Simulation summary

## langasite-type Ba₃Ga₃Si₂NbO₁₄, aluminum at the silicon position (Al_Si), 1 in 4
mBEEF results
calculated max. energy gap near EF: 4.077 eV
calculated occupied-unoccupied gap: 0.000 eV

## RbSnCl3 [R-3]
DD-RSH-CAM results
calculated max. energy gap near EF: 6.314 eV
calculated occupied-unoccupied gap: 6.314 eV

## germanium difluoride (GeF₂) [P2₁2₁2₁, #19], bismuth at the germanium position (Bi_Ge), 1 in 8
DFT-HSE06 results
calculated max. energy gap near EF: 1.987 eV
calculated occupied-unoccupied gap: 1.880 eV
total spin magnetic moment of the cell: 1 μB
highest spin magnetic moment among all atomic sites: 0.486 μB

## beta-silver gallium oxide, selenium at the oxygen position (Se_O) (3-fold site), 1 in 16
r2SCAN+D3(BJ) results
calculated max. energy gap near EF: 0.226 eV
calculated occupied-unoccupied gap: 0.226 eV
lab value: undoped AgGaO2 (Pna21): band gap = 2.19 eV (powder)

## LaBiO2Te [I4mm], neutral Bi-on-La antisite, 25-atom cell
DFT (LDA) results
calculated max. energy gap near EF: 0.729 eV
calculated occupied-unoccupied gap: 0.729 eV

## Ba3 O9 Ti2 Zr1 [Amm2, #38], fluorine at the oxygen position (F_O) (next to 1 Ti), 1 in 18
r2SCAN+D3(BJ)-ATM results
remark: doubtful: the moment doesn't fit the electron count, so bands are partly filled on this k-mesh
calculated max. energy gap near EF: 2.211 eV
calculated occupied-unoccupied gap: 0.000 eV

## Cd1 Hg2 Mg1 Se4 [I4̄2m, #121]
r2SCAN+D4 results
calculated max. energy gap near EF: 0.639 eV
calculated occupied-unoccupied gap: 0.639 eV

## rubidium indium molybdate (RbInMo₂O₈) [P3̄m1, #164], neutral oxygen monovacancy (V_O) (3-fold site), 36-atom cell
DFT-PBEsol results
calculated max. energy gap near EF: 2.457 eV
calculated occupied-unoccupied gap: 2.457 eV

## Bi2 Ca1 O6 [P3̄1m, #162]
DFT-HSE06 results
calculated max. energy gap near EF: 2.813 eV
calculated occupied-unoccupied gap: 2.813 eV

## Rb2 Sn1 Te4 Zn2 [P1̄, #2]
DFT-PBEsol results
calculated max. energy gap near EF: 0.408 eV
calculated occupied-unoccupied gap: 0.408 eV

## spinel ZnGa2O4 [Fd-3m], Ge substituting for Zn, 1 in 4
DFT-PBEsol results
calculated max. energy gap near EF: 1.085 eV
calculated occupied-unoccupied gap: 0.593 eV

## Cd3 O2 S1 [Cc, #9]
evGW0@r2SCAN results
remark: doubtful: the k-mesh, or the interpolation on it, may be too coarse
calculated max. energy gap near EF: 0.317 eV
calculated occupied-unoccupied gap: 0.317 eV

## B2 C2 Mg1 [Pnnm, #58], neutral carbon interstitial (Cᵢ), 60-atom cell
DFT-HSE06 results
calculated max. energy gap near EF: 0.795 eV
calculated occupied-unoccupied gap: 0.544 eV
total spin magnetic moment of the cell: 2 μB
highest spin magnetic moment among all atomic sites: 0.241 μB

## strontium orthostannate (Sr₂SnO₄) [P4₂/ncm, #138], silver at the strontium position (Ag_Sr), 1 in 8
HSE03 results
calculated max. energy gap near EF: 2.072 eV
calculated occupied-unoccupied gap: 0.498 eV
total spin magnetic moment of the cell: 1 μB
highest spin magnetic moment among all atomic sites: 0.303 μB
lab value: undoped Sr2SnO4 (Cmce): optical gap = 4.6 eV (roughly, at an unstated temperature, by optical absorption)

## tungstenite (tungsten disulphide) [P6₃/mmc, #194]
r2SCAN0 results
calculated max. energy gap near EF: 2.336 eV
calculated occupied-unoccupied gap: 2.336 eV
lab value: band gap = 1.35 eV (indirect)

## HfPt4S2Se8, Br substituting for Se (site 6 of 8) in a sheet, 1 in 16
DFT-PBEsol results
remark: doubtful: this method may have relaxed the cell to another structure than the given one
calculated max. energy gap near EF: 0.564 eV